{"formula": "FePb4", "sg": "P4/mcc", "case": "in the FeSn4 lattice", "xc": "PBEsol+SOC", "magnetic moment per atom [μB/atom]": 0.2}
{"formula": "MnRuZn4", "sg": "Immm", "xc": "PBEsol", "remark": "not the ground state", "average DOS within approximately ±0.2 eV of the Fermi level [states/eV per atom]": 0.363, "spin polarisation in the vicinity of the Fermi level [%]": -8.67, "Hill shear modulus [GPa]": 76.96, "VRH-averaged elastic modulus E [GPa]": 196.3, "maximum spin magnetic moment on a single atom [μB]": 3.507, "Hill-averaged Poisson ratio": 0.276}
{"formula": "NbSbTi", "sg": "I4/mmm", "xc": "r2SCAN", "compression modulus [GPa]": 128}
{"formula": "CsI2NaO6", "sg": "Pm", "xc": "PBEsol", "E_onset (α = 10 μm⁻¹) [eV]": 3.211, "power reflection coefficient at 589 nm [%]": 14.80, "n at 589 nm": 2.250, "589 nm extinction coefficient": 0.000, "n at 193 nm": 1.779, "193 nm extinction coefficient": 0.872}
{"formula": "Au2CdPbS3Te", "sg": "Cm", "xc": "PBEsol", "volume per atom [Å³ per atom]": 26}
{"formula": "PbSSnTe", "sg": "P4/mmm", "xc": "PET-MAD-S 1.6 (machine-learned potential)", "remark": "without LO-TO splitting", "highest Γ-point phonon frequency [cm-1]": 100}
{"formula": "La3Y5ScGa6", "sg": "F222", "xc": "MACE-MPA-0 (machine-learned potential)", "volume per atom [Å³ per atom]": 27}
{"formula": "AlTa5", "sg": "C2/m", "xc": "PBEsol", "lowest optical-branch frequency at the BZ center (negative for an imaginary mode) [cm-1]": 82.62}
{"formula": "FeNi5", "sg": "Cmmm", "xc": "MGGAC", "magnetic moment per atom [μB/atom]": 1.1}
{"formula": "MgO3Zn2", "sg": "I-4m2", "xc": "r2SCAN", "theoretical band gap E_g [eV]": 2.0, "expt.": "MgO3Zn2 (alloy, P63mc): band gap 3.99 eV (film, optical transmission)"}
{"formula": "As2TaW", "sg": "Imm2", "xc": "PBEsol", "average DOS within approximately ±0.2 eV of the Fermi level [states/eV per atom]": 0.427, "Hill shear modulus [GPa]": 119.0, "VRH-averaged elastic modulus E [GPa]": 298.5, "Hill-averaged Poisson ratio": 0.254, "isotropic aggregate V_P [km/s]": 5.269, "aggregate shear-wave velocity V_S [km/s]": 3.025}
{"formula": "Al3O14Ta2Y3", "sg": "C2", "xc": "PBEsol", "CBM effective mass [m₀]": 1.83}
{"formula": "LiMnBi", "sg": "P4/nmm", "xc": "HSE06", "harmonic mean of the directional hole effective masses [m₀]": 0.270, "maximum spin magnetic moment on a single atom [μB]": 4.479}
{"formula": "AgCoO6Y2", "sg": "R-3", "case": "in the Y2CoCuO6 lattice", "xc": "HSE06", "remark": "doubtful", "theoretical band gap E_g [eV]": 1.7}
{"formula": "YSc4GaN6", "sg": "P3m1", "xc": "GW (G₀W₀@HSE06)", "theoretical band gap E_g [eV]": 1.4}
{"formula": "CeFe2In3", "sg": "P6/mmm", "xc": "PBEsol", "remark": "doubtful", "volume per atom [Å³ per atom]": 20}
{"formula": "Al9NiRu2Ti4", "sg": "P4mm", "case": "uniaxial strain ∥ [001]: +3%", "xc": "HSE06", "volume per atom [Å³ per atom]": 15}
{"formula": "B4CoFe2Ni", "sg": "Amm2", "case": "biaxial ε_∥ = +1%, (010) plane", "xc": "r2SCAN", "average DOS within approximately ±0.2 eV of the Fermi level [states/eV per atom]": 0.363, "spin polarisation in the vicinity of the Fermi level [%]": 33.67, "maximum spin magnetic moment on a single atom [μB]": 1.277}
{"formula": "Bi3Sb2ScTe9", "sg": "P3m1", "case": "uniaxial [11-20] strain of +1%, laterally clamped", "xc": "r2SCAN+D3(BJ)", "theoretical band gap E_g [eV]": 0.5}
{"formula": "MgS5SeZn5", "sg": "P3m1", "xc": "SevenNet-l3i5 (machine-learned potential)", "lowest optical-branch frequency at the BZ center (negative for an imaginary mode) [cm-1]": 34.67}
{"formula": "Al12AuPtSr2", "sg": "I4/mmm", "xc": "mBEEF", "heat of formation [eV/atom]": -0.5}
{"formula": "Al5Ga3Rh8", "sg": "R3", "xc": "PBEsol", "lowest optical-branch frequency at the BZ center (negative for an imaginary mode) [cm-1]": 121.3}
{"formula": "CSSc4Se", "sg": "Imma", "xc": "PBEsol", "density [g/cc]": 3.768, "avg. NN distance r_NN [angstrom]": 2.366, "cell length a [angstrom]": 7.086, "b-axis lattice constant [angstrom]": 10.23, "lattice parameter c [angstrom]": 7.367, "mean first-shell distance at the Sc site [angstrom]": 2.486}
{"formula": "PtRh2Sr2", "sg": "Immm", "case": "in the Sr2Rh2Ni lattice", "xc": "r2SCAN", "avg. NN distance r_NN [angstrom]": 2.768, "average distance from the Pt site to its 4 nearest neighbors [angstrom]": 2.577}